Formula & Space group & Case & measured & Functional & Atomic volume [Å³/atom] \\
\hline
Nb$_{2}$Ti$_{3}$N$_{5}$ & I4/mmm & +2% uniaxial strain parallel to [100] & - & PET-OMat-S (machine-learned potential) & 10.3 \\
RuCo$_{2}$MnNi$_{4}$ & P$\bar{4}$m2 & - & - & PET-OMat-S (machine-learned potential) & 11.5 \\
W$_{5}$Mo$_{3}$ & P2 & - & - & PET-MAD-S 1.6 (machine-learned potential) & 15.9 \\
Ti$_{3}$MoN$_{2}$ & Imm2 & - & - & PET-OMAD-S (machine-learned potential) & 12.1 \\
HfTiVN$_{3}$ & I4mm & biaxially strained by -1% in the (001) plane & - & GGA-PBEsol & 9.7 \\
HfTa$_{2}$Nb$_{2}$C$_{5}$ & P$\bar{1}$ & C2/m ordered phase & - & PET-OMAD-S (machine-learned potential) & 11.2 \\
TaVCo4 & F-43m & -1.2% uniaxial strain along [001] & - & GGA-PBEsol & 11.6 \\
rock salt BaTe & - & - & volume 42.62 Å³/atom (diffraction) & SevenNet-0 (machine-learned potential) & 44.3 \\
Sc & R$\bar{3}$m & - & Sc (P63/mmc): volume 24.97 Å³/atom (diffraction) & PET-MAD-S 1.6 (machine-learned potential) & 25.3 \\
cinnabar (HgS) & P3$_{2}$21 & - & volume 23.55 Å³/atom (diffraction) & PBE+D3(BJ) & 23.7 \\
W2GeSi3 & Imma & at 3 GPa & - & PET-OMat-S (machine-learned potential) & 13.9 \\
W3Nb3Co7 & R3m & - & - & PET-OMat-S (machine-learned potential) & 13.3 \\
HfZr$_{2}$TiSe$_{8}$ & P2/m & - & - & r²SCAN+D3(BJ) & 24.5 \\
tetragonal perovskite PbTiO$_{3}$ & - & biaxially strained by -3.6% in the (110) plane & unstrained PbTiO3 (P4mm): volume 12.63 Å³/atom (diffraction) & GGA-PBE & 13.2 \\
Pd$_{2}$Ni$_{2}$AuIn$_{5}$ & Pm & biaxially strained by -1% in the (001) plane & - & GGA-PBEsol & 18.1 \\
Hf2TiN3 & P2/m & - & - & PW91 & 11.2 \\
HfGeO4 & P-4m2 & - & HfGeO4 (I41/a): volume 10.34 Å³/atom (diffraction) & GGA-PBE & 10.8 \\
CoPt & Pm$\bar{3}$m & - & CoPt (P4/mmm): volume 13.34 Å³/atom (diffraction) & EAM (force field) & 12.4 \\
MgSnO$_{2}$ & P4mm & - & - & PBE+D3(BJ) & 17.1 \\
GeBiSbTe4 & I-4m2 & - & - & rSCAN & 32.7 \\
TaNbTe$_{5}$ & Pm & - & - & GGA-PBE & 36.1 \\
L10 NiCu & P4/mmm & biaxially strained by -2.4% in the (001) plane & - & GGA-PBE & 11.1 \\
Mg$_{2}$ZnO$_{3}$ & P$\bar{3}$m1 & +1.6% uniaxial strain parallel to [1$\bar{1}$00] & - & GGA-PBE & 9.9 \\
V$_{3}$Te$_{2}$Se & P$\bar{6}$m2 & - & - & GGA-PBEsol & 18.6 \\